## Cs2LiMoF6 (cesium lithium molybdenum fluoride) (Fm-3m, No. 225)
mBEEF results
largest atomic spin magnetic moment: 2.606 Bohr magnetons

## MoK2OF5 (I4mm, No. 107)
BEEF-vdW results
largest atomic spin magnetic moment: 0.880 Bohr magnetons

## TiVS3Se (P3m1, No. 156)
HSE06+D3(BJ) results
largest atomic spin magnetic moment: 1.348 Bohr magnetons

## CdI2-type VI2 (P-3m1), -1.5% uniaxial strain along [1-100]
rVV10 results
largest atomic spin magnetic moment: 2.768 Bohr magnetons
energy difference ΔE with respect to the unstrained lattice: 1.170 meV per atom
uniaxial stress (tension positive): -0.772 GPa

## α-O (C2/m)
r2SCAN+D3(BJ) results
largest atomic spin magnetic moment: 0.832 Bohr magnetons

## FeTlB2O6 (R-3, No. 148)
PBEsol+SOC results
remark: not the ground state
largest atomic spin magnetic moment: 4.022 Bohr magnetons
maximum absolute m_orb over all atomic sites: 0.019 Bohr magnetons

## Ba2LaRuO6 (barium lanthanum ruthenium oxide) (R-3, No. 148), (0001) plane strained biaxially by +1.5%, remaining dimensions unchanged
r2SCAN results
remark: not the ground state
largest atomic spin magnetic moment: 1.837 Bohr magnetons
energy difference ΔE with respect to the unstrained lattice: 6.492 meV per atom
average in-plane stress (σxx + σyy)/2 (tensile > 0): 4.233 GPa
experiment: unstrained Ba2LaRuO6 (P-1): ordered moment = 1.96 μB (powder, for Ru, neutron diffraction)

## FeTaO4 (iron tantalum oxide) (I-4m2, No. 119), ε_biax = -1.2% in the (001) plane
PBEsol+U results
largest atomic spin magnetic moment: 4.192 Bohr magnetons
experiment: unstrained FeTaO4 (P42/mnm): ordered moment = 2.96 μB (for Fe, 77 K)

## V2TiS4Se2 (P-3m1, No. 164), at the lattice parameters of TiSn2S4Se2
HISS results
largest atomic spin magnetic moment: 1.883 Bohr magnetons

## CuNaK2F6 elpasolite
WC results
largest atomic spin magnetic moment: 1.111 Bohr magnetons

## LiRuF6 (lithium ruthenium fluoride) (P312, No. 149), ε_biax = +2% in the (11-20) plane
DD-PBE0 results
largest atomic spin magnetic moment: 1.980 Bohr magnetons

## NbMoSeTe3 (P3m1), +1.5% biaxial strain in the (0001) plane
optB86b-vdW results
remark: doubtful: a missing or small moment may come from starting with too little spin, or none
largest atomic spin magnetic moment: 0.031 Bohr magnetons